DFT results

Crystal	Symmetry	System	Theory	Result	measured
bismuth oxybromide (BiOBr)	Pnma	-	PBE	ρ_calc 7.26 g/cm^3; energy relative to the most stable decomposition products 84 meV per atom; cohesive energy per atom 3.38 eV atom⁻¹	BiOBr (tetragonal, P4/nmm): density = 8.11 g/cm³
Ti2Cd7B2	P-6m2	-	r2SCAN	shear modulus G 29 GPa; Young's modulus of elasticity 75 GPa	-
calcium sulfate (CaSO4)	I4_1/amd	-	DD-RSH-CAM	theoretical electronic band gap 10.74 eV	-
NbTe2I2	P-1	no spin	r2SCAN+rVV10	theoretical Eg (direct) 0.67 eV	-
Cs2MnO3	Cmcm	element: Mn	PBEsol+U+V (U and V by linear response)	maximum atomic moment m_max within PBEsol+U+V 2.50 μ_B	-
RbLaTiO4	P4/nmm	-	r2SCAN+rVV10	ρ_calc 5.46 g/cm^3; energy relative to the most stable decomposition products -13 meV per atom; cohesive energy per atom 6.35 eV atom⁻¹	-
CaBi2	I4_1/amd	-	r2SCAN	atomic volume 31.2 Å³ per atom	CaBi2 (Cmcm): volume = 30.82 Å³/atom (diffraction)
potassium nitrite (KNO2)	Cm	-	r2SCAN	net spin moment 0.00 μB/atom	-
Ba2LuMoO6	Immm	-	r2SCAN+U	atomic volume 14.5 Å³ per atom	-
LiYCoGa5	P4/nmm	-	r2SCAN	formation energy -0.39 eV atom⁻¹	-
zinc indium sulfide (ZnIn2S4)	Imma	-	PBE	ρ_calc 4.57 g/cm^3; cohesive energy per atom 3.05 eV atom⁻¹	ZnIn2S4 (layered hexagonal): density = 4.38 g/cm³
Ca2EuPd4As4	Pmmm	-	r2SCAN	net spin moment 0.00 μB/atom	-
NaWSbO6	Pc	-	r2SCAN	net spin moment 0.00 μB/atom	-
Fe3O4	Imma	element: Fe	PBEsol+U+V	average linear-response Hubbard U 6.55 eV; average metal–ligand intersite Hubbard V from linear response 1.03 eV; d-projected weight at the valence-band maximum (VBM) within PBEsol+U+V 26 %	-
Rb2LiScCl6	Fm-3m	-	r2SCAN+rVV10	formation energy -2.43 eV atom⁻¹	-
TiV2P2S	P6_3/mmc	-	r2SCAN	ρ_calc 4.35 g/cm^3; energy relative to the most stable decomposition products 71 meV per atom; cohesive energy per atom 5.07 eV atom⁻¹; electronic DOS g(EF) 0.14 per eV per atom	-